* AlCo$_{2}$Fe$_{6}$ (space group P-3m1), double counting: fixed, bands: r2scan, kelvin: 600: r2SCAN+DMFT at 600 K with a fixed double counting, paramagnetic calculated paramagnetic-phase band gap from dynamical mean-field theory 0.0 eV, maximum persistent local magnetic moment along one axis in the paramagnetic state (DMFT) 2.28 μB, largest instantaneous local magnetic moment along one axis from DMFT 2.59 μB
* CrZnO$_{3}$ (space group P-1), u: 7.5, double counting: following, kelvin: 600: PBEsol+DMFT at 600 K with U = 7.5 eV, paramagnetic calculated paramagnetic-phase band gap from dynamical mean-field theory 0.0 eV, m*/m$_{DFT}$ from DMFT 4.30, DMFT Sommerfeld coefficient C$_{el}$/T per formula unit 44.6 mJ/(mol K²), maximum persistent local magnetic moment along one axis in the paramagnetic state (DMFT) 2.00 μB, largest instantaneous local magnetic moment along one axis from DMFT 2.34 μB
* Ru$_{3}$Mo (space group P-6m2): PBEsol+DMFT at 600 K with a fixed double counting, paramagnetic calculated paramagnetic-phase band gap from dynamical mean-field theory 0.0 eV, m*/m$_{DFT}$ from DMFT 1.14, DMFT Sommerfeld coefficient C$_{el}$/T per formula unit 11.2 mJ/(mol K²), largest instantaneous local magnetic moment along one axis from DMFT 1.76 μB, maximum persistent local magnetic moment along one axis in the paramagnetic state (DMFT) 0.10 μB
* AlFeB (space group Cmcm), j: 0.4, double counting: fixed, bands: r2scan, kelvin: 600: r2SCAN+DMFT at 600 K with J = 0.4 eV and a fixed double counting, paramagnetic calculated paramagnetic-phase band gap from dynamical mean-field theory 0.0 eV, maximum persistent local magnetic moment along one axis in the paramagnetic state (DMFT) 0.40 μB, largest instantaneous local magnetic moment along one axis from DMFT 1.60 μB
* marcasite cobalt disulfide, j: 0.44, double counting: fixed, bands: r2scan, kelvin: 600: r2SCAN+DMFT at 600 K with J = 0.44 eV and a fixed double counting, paramagnetic calculated paramagnetic-phase band gap from dynamical mean-field theory 0.0 eV, maximum persistent local magnetic moment along one axis in the paramagnetic state (DMFT) 0.60 μB, largest instantaneous local magnetic moment along one axis from DMFT 1.35 μB [measured: CoS2 (Pa-3): band gap 0 eV (a metal, no gap)]
* CuCo$_{3}$La$_{2}$Ge$_{4}$ (space group P-4m2): r2SCAN+DMFT at 600 K with a fixed double counting, paramagnetic calculated paramagnetic-phase band gap from dynamical mean-field theory 0.0 eV, largest instantaneous local magnetic moment along one axis from DMFT 1.50 μB, maximum persistent local magnetic moment along one axis in the paramagnetic state (DMFT) 0.66 μB
* Ti$_{2}$NiLa$_{4}$N$_{7}$ (space group P4$_{2}$/mmc), double counting: fixed, bands: r2scan, kelvin: 600: r2SCAN+DMFT at 600 K with a fixed double counting, paramagnetic calculated paramagnetic-phase band gap from dynamical mean-field theory 0.0 eV, maximum persistent local magnetic moment along one axis in the paramagnetic state (DMFT) 0.40 μB, largest instantaneous local magnetic moment along one axis from DMFT 1.08 μB
* CoNi6Pd (space group Fm-3m), double counting: fixed, bands: r2scan, kelvin: 600: r2SCAN+DMFT at 600 K with a fixed double counting, paramagnetic calculated paramagnetic-phase band gap from dynamical mean-field theory 0.0 eV, maximum persistent local magnetic moment along one axis in the paramagnetic state (DMFT) 1.25 μB, largest instantaneous local magnetic moment along one axis from DMFT 1.74 μB